Simulation summary

At the r2SCAN+D3(BJ) level, monoclinic Ga2S3Se2 (space group #12) shows a density of 4.106 g/cm³, a mean distance to the nearest neighbour of 2.357 Å, a lattice constant a of 12.21 Å, a lattice constant b of 3.625 Å, a lattice constant c of 8.851 Å and a β of the conventional cell of 125.7 °. As measured, CTa2 (P-3m1) has a band gap of 0 eV (a metal, no gap). According to BEEF-vdW, α-CTa2 has a calculated band gap of 0.0 eV. At the BLYP level, rhombohedral ordered Ga0.4Al0.6 (space group #166) shows a density of states within about 0.2 eV of the Fermi level of 0.448 states/eV per atom. According to PBEsol, cubic NPdV3 (space group #221) has a lowest optical phonon at the zone centre (negative if imaginary) of 164.7 cm⁻¹, an electron-phonon coupling constant λ of 0.435 and an electrons' mean free path at 300 K of 3.140 nm. At the HSE06 level, tetragonal CoGa2Se4 (space group #121) (-0.75% isotropic strain within the (001) plane) shows a net moment of 0.0 μB/atom. At the PBEsol level, orthorhombic LaNi2Ti (space group #38) shows a lowest optical phonon at the zone centre (negative if imaginary) of 59.94 cm⁻¹. According to LAK, tetragonal CsN2Ta (space group #122) has an energy of formation of -1.2 eV/atom. In the lab, K4OBr2 (I4/mmm) shows a volume of 31.25 Å³/atom (diffraction). According to HSE06, K4OBr2 (space group I4/mmm) has a volume of 32 Å³/atom. At the r2SCAN+D3(BJ)-ATM+SOC level, tetragonal Cu2InRh (space group #123) (uniaxially strained by -1.2% along [001]) shows a density of states within about 0.2 eV of the Fermi level of 0.246 states/eV per atom, a mean Fermi velocity of 6.729 10⁵ m/s, an energy relative to the unstrained cell of 0.794 meV/atom and a uniaxial stress, positive in tension of -1.556 GPa. At the rev-vdW-DF2 level, MoAs (space group P-6m2) shows a density of states within about 0.4 eV of the Fermi level of 0.482 states/eV per atom. At the r2SCAN level, orthorhombic ordered Zn0.5Hg0.5S (space group #31) (+0.75% isotropic strain within the (001) plane) shows an energy relative to the unstrained cell of 0.828 meV/atom and a mean in-plane stress, positive in tension of 0.793 GPa. According to PBEsol+DMFT, CdI2-type VI2 (space group P-3m1) has a largest lasting moment of a d shell in the paramagnet of 3.023 μB and a largest instantaneous moment of a d shell of 3.115 μB. According to PBEsol, orthorhombic CaCu2 (space group #74) has a volume of 18 Å³/atom. According to PET-OMAD-S (machine-learned potential), rhombohedral B2O6PbSn (space group #148) (uniaxially strained by +3% along [0001]) has a volume of 12 Å³/atom. According to PET-OMat-S (machine-learned potential), orthorhombic NbSiW (space group #62) has a bulk modulus of 218 GPa. At the SCAN+rVV10 level, BaAlAs2O8 (space group P-3m1) shows a volume of 15 Å³/atom. Experiment gives unstrained N2OSi2 (Cmc21) a refractive index of 1.855 (at 589 nm, middle principal value). At the HSE06+BSE level, orthorhombic N2OSi2 (space group #36) (+3.38% [001]/[100] shear strain) shows a refractive index at 589 nm with excitons of 1.922. According to HSE06+D3(BJ), orthorhombic Br3FI4 (space group #44) has a shear modulus (Hill average) of 5.77 GPa, a Young's modulus (Hill average) of 14.69 GPa, a highest zone-centre vibration of the computed cell of 299.1 cm⁻¹, an energy of mixing from IBr and IF in the Cmcm structure of 0.899 meV/atom and a Poisson's ratio (Hill average) of 0.272. According to HSE12, monoclinic As2YZr (space group #12) has a calculated band gap of 0.0 eV. According to HSE06, Zn2Pt5Cu (space group I4/mmm) has a calculated band gap of 0.0 eV. According to PBEsol, trigonal ordered Mg1.5Zn0.5GeO4 (space group #164) (remark: doubtful) has a hole mass (harmonic mean over directions) of 1.477 m_e. At the SevenNet-l3i5 (machine-learned potential) level, Heusler HfPd2Sn (space group #225) (+1.6% isotropic strain within the (001) plane) (remark: without LO-TO splitting) shows a top optical phonon of 149 cm-1. At the MACE-MPA-0+D3(BJ) (machine-learned potential) level, orthorhombic ordered In0.25Ga0.75P0.75As0.25 (space group #38) (+1% [001] uniaxial strain, lateral dimensions fixed) (remark: without LO-TO splitting) shows a top optical phonon of 358 cm-1. According to PBEsol, Cu2Co2PtNi (space group P4/mmm) (-1% biaxial strain in the (001) plane) (remark: without LO-TO splitting) has a top optical phonon of 282 cm-1.